Calculations on Mg2SnSiN4 (I-42m) (at 1.5 GPa) with HSE06 yield a theoretical band gap E_g of 2.81 eV. With LAK, we obtain for Ca3LaTe4 (Cmmm) (keeping the Ca3LaSe4 lattice) a D(E) averaged from about 0.2 eV below to about 0.2 eV above E_F of 0.223 states/eV per atom. With PBEsol, we obtain for NbRhCo4 (F-43m) (↑↑↓↓) a magnetic moment per atom of 0.00 μB/atom. With HSE06, we obtain for ordered Sb2Se0.5Te2.5 (Imm2) (at 4.5 GPa) a theoretical band gap E_g of 0.00 eV. With HSE06, we obtain for Ba3ZnN2O (P4/mmm) (remark: doubtful) a hole effective mass m_h* harmonically averaged over directions of 0.772 m₀. With PBEsol, we obtain for Zr4PtCu (I422) ((100) in-plane biaxial strain of +1%) an atomic volume of 19.2 A^3/atom. With HSE06, we obtain for ordered Sn0.5Ge2.5N4 (F-43m) (keeping the SnSi5N8 lattice) a C44 of 251.8 GPa, a ν_H of 0.325, a polycrystalline longitudinal elastic wave velocity v_l of 9.293 km/s, a shear sound speed (polycrystalline) of 4.734 km/s and a Debye temperature (elastic) of 760.3 K. Calculations on Te2SeSO8 (Cm) (+1% [010] uniaxial strain) with r2SCAN yield an atomic volume of 15.3 A^3/atom. Calculations on SbMnSe5 (P2_1/m) with r2SCAN+rVV10 yield a formation energy per atom of -0.30 eV/atom. Calculations on Cd4SnSe5 (I4/mmm) with r2SCAN yield a D(E) averaged from about 0.2 eV below to about 0.2 eV above E_F of 0.121 states/eV per atom. With r2SCAN, we obtain for LaAu2GaO4 (C2/m) a theoretical min. direct gap of 1.490 eV. Calculations on Cd4Hg2SeSTe4 (C222) ((001) in-plane biaxial strain of +1%) with GAM yield an atomic volume of 35.8 A^3/atom. Calculations on Na2LiAg3C6 (R32) with HSE06 yield a volumetric mass density of 3.033 g cm⁻³, an average nearest-neighbor distance of 1.758 angstrom and a lattice parameter a of 7.308 angstrom. Calculations on PtO2 (Pa-3) with mBEEF yield an atomic volume of 9.8 A^3/atom. With SevenNet-0 (machine-learned potential), we obtain for Cs2InF5 (P4/mmm) ((001) in-plane biaxial strain of -1.5%) an atomic volume of 24.4 A^3/atom. Calculations on AgAuSrO2 (C2/c) with LAK yield a hole effective mass m_h* harmonically averaged over directions of 0.600 m₀. With PET-MAD-S 1.6 (machine-learned potential), we obtain for B2PSb (I-42d) a modulus of rigidity (Hill average) of 119.2 GPa, a modulus of elasticity (Hill average) of 277.8 GPa, a C11 of 265.4 GPa, a C12 of 72.30 GPa, a C13 of 79.78 GPa and a C33 of 249.4 GPa. Measurements on Mn3Sn (P63/mmc) at ambient pressure find an ordered moment of 2.54 μB (single crystal, for Mn, single-crystal neutron diffraction at 300 K). With LDA, we obtain for hexagonal Mn3Sn (at 2 GPa) a D(E) averaged from about 0.2 eV below to about 0.2 eV above E_F of 1.040 states/eV per atom, a spin polarization ratio near the Fermi energy of -34.76 % and a maximum site-projected spin moment of 2.972 μB. Calculations on La2PdAs2 (P6_3/mmc) ((0001) in-plane biaxial strain of +2%) with r2SCAN yield a D(E) averaged from about 0.2 eV below to about 0.2 eV above E_F of 0.118 states/eV per atom, a strain energy per atom of 10.62 meV atom⁻¹ and a mean in-plane normal stress in the tension-positive convention of 3.344 GPa. With PET-OMAD-S (machine-learned potential), we obtain for Ti3CoPt2Si3 (P3m1) ((0001) in-plane biaxial strain of -2%) a strain energy per atom of 6.967 meV atom⁻¹ and a mean in-plane normal stress in the tension-positive convention of -3.776 GPa. With r2SCAN+D4, we obtain for C6H8F4Hg2N2 (P-1) a lowest Γ-point phonon frequency excluding acoustic modes (imaginary reported as negative) of 40.94 1/cm, an average electronic part of the relative permittivity of 3.100 and a polarization-averaged long-wavelength refractive index of 1.761. With SCAN, we obtain for LiAs3O8 (C2/m) (remark: doubtful: it includes the strain energy of another functional's geometry) a formation energy per atom of -1.42 eV/atom. With r2SCAN, we obtain for Ti3VSi2N2 (P-3m1) a D(E) averaged from about 0.4 eV below to about 0.4 eV above E_F of 0.459 states/eV per atom. Calculations on MnAt2 (C2/m) with LDA yield a magnetic moment per atom of 0.00 μB/atom.